Calculated properties

Formula & Symmetry & Case & Theory & Remark & Result & lab value \\
\hline
Zn$_2$TeSe & No. 115 & +1% biaxial strain in the (100) plane & PBE & - & energy relative to the unstrained cell 1.560 meV/atom; mean in-plane stress, positive in tension 0.939 GPa & - \\
HfSiO4 & Cmmm & - & HSE06 & - & computed smallest direct gap 3.441 eV & - \\
HfW3Ge2Si6 & Cm & - & PET-MAD-S 1.6 (machine-learned potential) & - & shear modulus (Hill average) 140.2 GPa; Young's modulus (Hill average) 330.5 GPa & - \\
BaCaTi$_2$O$_6$ & No. 38 & +1% biaxial strain in the (001) plane & PBE & - & lattice constant a 7.921 Å; lattice constant b 5.690 Å; lattice constant c 5.678 Å; density 4.790 g/cm³; mean distance to the nearest neighbour 2.029 Å; shortest distance from Ba to its first shell of neighbours 2.755 Å & - \\
Li$_2$AsTaO$_6$ & No. 146 & - & LDA & doubtful & hole mass (harmonic mean over directions) 4.149 m_e & - \\
CdZn5S4Se2 & P3m1 & - & Stillinger-Weber (force field) & - & shear modulus (Hill average) 33.70 GPa; Young's modulus (Hill average) 88.75 GPa; elastic constant C11 125.1 GPa; elastic constant C12 56.47 GPa; elastic constant C13 56.23 GPa; elastic constant C33 138.4 GPa & - \\
LaY$_2$ScO$_6$ & No. 156 & - & PBE & - & volume 13.8 Å³ per atom & - \\
silica & No. 82 & - & r2SCAN+D3(BJ) & - & computed band gap 6.29 eV & SiO2 (phase not stated): band gap = 8.95 eV \\
TiMoRu$_2$ & No. 123 & on the lattice of TiTaRu2 & PBEsol & - & density of states within about 0.2 eV of the Fermi level 0.900 states/eV per atom; mean Fermi velocity 3.289 10⁵ m/s & - \\
In$_3$Ga$_3$P$_5$As & No. 156 & +3% shear strain between [1-100] and [0001] & PET-MAD-S 1.6 (machine-learned potential) & - & energy relative to the unstrained cell 2.052 meV/atom; shear stress 0.927 GPa & - \\
VOS & No. 65 & at 8 GPa & PBE & - & volume 12.7 Å³ per atom & - \\
HfZrN & No. 65 & - & r2SCAN+SOC & - & computed band gap 0.00 eV & - \\
NbW2MoS8 & P-6m2 & - & GFN1-xTB (tight binding) & doubtful: it relaxed to a cell whose proportions differ from the given one's by over 8% & lowest optical phonon at the zone centre (negative if imaginary) 13.22 cm⁻¹ & - \\
CsMn$_2$B$_2$ & No. 139 & on the lattice of CsMn2P2 & BLYP & - & density of states within about 0.2 eV of the Fermi level 0.508 states/eV per atom; spin polarisation near the Fermi level 11.75 %; largest spin moment on one atom 1.956 μB & - \\
YGaO$_3$ & No. 155 & - & PBE & without LO-TO splitting & highest zone-center phonon frequency 606 cm⁻¹ & - \\
Sn$_2$Ge$_2$TeO & No. 99 & - & r2SCAN & - & computed band gap 0.00 eV & - \\
antimony telluride & No. 166 & +1.5% uniaxial strain along [11-20] & PBE+D3(BJ) & - & density 6.584 g/cm³; mean distance to the nearest neighbour 3.034 Å; shortest distance from Sb to its first shell of neighbours 3.004 Å; longest distance from Sb to its first shell of neighbours 3.157 Å; mean transverse strain -0.516 % & unstrained Sb2Te3 (rhombohedral, R-3m): density = 6.5 g/cm³ \\
cubic strontium hafnate & No. 221 & at 6 GPa & PBE & - & mean electron effective mass 0.47 electron masses & - \\
PtPd$_3$Ge$_2$Si$_2$ & No. 6 & +4.5% shear strain between [010] and [001] & PBEsol & - & density of states within about 0.2 eV of the Fermi level 0.252 states/eV per atom; energy relative to the unstrained cell 7.476 meV/atom; shear stress 3.457 GPa & - \\
Pd4Au3Ag & C2/m & -1.5% biaxial strain in the (100) plane & PBE & - & density of states within about 0.2 eV of the Fermi level 0.615 states/eV per atom; mean in-plane stress, positive in tension -2.739 GPa & - \\
2H-silicon carbide & No. 186 & - & PBEsol & - & computed band gap 2.12 eV & band gap = 3.3 eV (2H) \\
Rb$_2$Ag$_2$SiGeO$_6$ & No. 5 & - & PBE+D3(BJ) & doubtful: it includes the strain energy of another functional's geometry & formation energy -1.49 eV per atom & - \\
zirconium silicate & No. 65 & at 6 GPa & MACE-MPA-0 (machine-learned potential) & without LO-TO splitting & highest zone-center phonon frequency 834 cm⁻¹ & ZrSiO4 (zircon, tetragonal, I41/amd) at ambient pressure: highest zone-centre phonon = 1008 cm⁻¹ (Raman spectroscopy) \\
Hg$_3$SiTe & No. 47 & - & LDA & - & volume 24.0 Å³ per atom & - \\
GaAlN$_2$ & No. 156 & - & HSE06@PBE & - & computed band gap 3.88 eV & - \\
Fe2PI & R-3m & - & PET-OMat-S (machine-learned potential) & without LO-TO splitting & highest zone-center phonon frequency 385 cm⁻¹ & - \\
cadmium iodide & - & two-dimensional structure, +1.5% biaxial strain in its plane & HSE06 & - & computed band gap 3.58 eV & - \\
PdNiS$_2$ & No. 25 & - & PET-OMat-S (machine-learned potential) & - & volume 17.5 Å³ per atom & - \\
Ba$_2$OBr$_2$ & No. 72 & on the lattice of Ba2OI2 & LDA & - & mean distance to the nearest neighbour 2.890 Å; mean distance from the Br site to its 10 nearest neighbours 3.689 Å & - \\
wurtzite SiGe & No. 186 & -1.2% uniaxial strain along [11-20] & PET-OMAD-S (machine-learned potential) & - & lowest optical phonon at the zone centre (negative if imaginary) 66.91 cm⁻¹ & - \\
In$_3$GaNSb$_3$ & No. 38 & - & rSCAN & - & density of states within about 0.2 eV of the Fermi level 0.207 states/eV per atom & - \\
copper & No. 225 & - & GFN1-xTB (tight binding) & - & shear modulus (Hill average) 19.02 GPa; Young's modulus (Hill average) 52.44 GPa; elastic constant C11 87.63 GPa; elastic constant C12 64.15 GPa; elastic constant C44 26.28 GPa; Poisson's ratio (Hill average) 0.379 & shear modulus = 45 GPa (291 K), Young's modulus = 125 GPa (fcc, 298 K), C11 = 168.4 GPa (single crystal, 300 K, adiabatic), C12 = 122.1 GPa (single crystal, 298 K), C44 = 75 GPa (single crystal, 300 K), Poisson's ratio = 0.35 (annealed) \\